HSE06+D3 run on hexaiodobenzene (periodobenzene), under biaxial strain of -1.5% in the (001) plane finished: lattice parameter a = 8.790 Å, b-axis lattice constant = 4.431 Å, unit-cell edge length c = 18.06 Å, density = 4.369 g/cm^3, mean nearest-neighbour (NN) spacing = 1.745 Å, shortest I–neighbor distance in the first coordination shell = 2.087 Å [measured: C6I6 (P21/c): a = 8.87, b = 4.29 Å (on the paper's own axes)]